Computed values

formula; symmetry; case; theory; remark; result; experimental value
strontium gallium bismuth oxide (Sr2GaBiO6); C2/m, #12; -; DD-PBE0+SOC; -; computed band-gap energy 2.13 eV; -
ω-Ti; -; uniaxial strain ∥ [1-100]: +1.2%; GFN1-xTB (tight binding); -; atomic volume 18.3 Å³/atom; unstrained Ti (P63/mmc): volume = 17.66 Å³/atom (diffraction)
Ti4S3O3; C2; -; PET-OMat-S (machine-learned potential); -; atomic volume 14.6 Å³/atom; -
Pb3ZnSTe2Se; Pm, #6; uniaxial strain ∥ [001]: -1.2%; GGA-PBEsol; -; "strain energy 0.383 meV/atom; longitudinal stress in uniaxial tension (+) or compression (−) -0.348 GPa"; -
SrLu2S2H4; I4/mmm, #139; -; HSE; -; "volumetric mass density 6.377 g/cm³; mean nearest-neighbour (NN) spacing 2.443 Å; lattice parameter a 3.739 Å; c-axis lattice parameter 18.84 Å; average distance from the Lu site to its 4 nearest neighbors 2.346 Å"; -
A15 Nb3Bi; -; -; LDA (VWN); -; density of states within about 0.4 eV of the Fermi energy 0.711 states/eV per atom; -
BeCdGe2Bi4; I-4, #82; -; HISS; -; atomic volume 30.7 Å³/atom; -
CaPt3Al2; P6/mmm; -; LDA; doubtful; density of states within about 0.4 eV of the Fermi energy 0.270 states/eV per atom; -